Simulation summary

| Formula | Space group | experimental value | Theory | Remark | Result |
|---|---|---|---|---|---|
| Na2ZnSn2S6 | Fdd2 | volume = 25.28 Å³/atom (293 K, diffraction) | revPBE+D3 | - | V/N 24.3 A^3/atom |
| orthorhombic Ba3Tb2P4S16 | #60 | - | r2SCAN0 | 4f levels left out | calculated lowest direct bandgap 4.39 eV |
| trigonal LiCaAlF6 | #163 | volume = 11.63 Å³/atom (diffraction) | PBE0 | - | V/N 11.7 A^3/atom |
| orthorhombic HgSO4 | #31 | a = 6.581, b = 4.785, c = 4.821 Å (diffraction, on the paper's own axes) | r2SCAN+D4 | - | a 6.620 Å; lattice parameter b 4.766 Å; c-axis length 4.821 Å |